Computed values

- spinel magnesium ferrite: MACE-MPA-0 (machine-learned potential) (remark: not the ground state) V/N 11 A^3/atom [measured: volume 10.43 Å³/atom (diffraction)]
- B32 ZnLi: PBEsol+D3(BJ) V/N 13 A^3/atom [measured: volume 15.14 Å³/atom (diffraction)]
- 1T-PtSe2 [P-3m1]: rev-vdW-DF2 V/N 21 A^3/atom [measured: volume 20.18 Å³/atom (diffraction)]
- Sn2BiKO6 [P4/mmm]: PBEsol V/N 13 A^3/atom
- niobium dioxide [I41/a]: r2SCAN V/N 12 A^3/atom
- roquesite (copper indium sulfide): PET-MAD-S 1.6 (machine-learned potential) V/N 21 A^3/atom [measured: volume 21.04 Å³/atom (diffraction)]
- Ti3ZrSe8 [P-4m2]: PBEsol V/N 22 A^3/atom
- InGaO3 [Cm], -1.2% uniaxial strain along [010]: PBE V/N 13 A^3/atom [measured: unstrained InGaO3 (P63/mmc): volume 11.42 Å³/atom (diffraction)]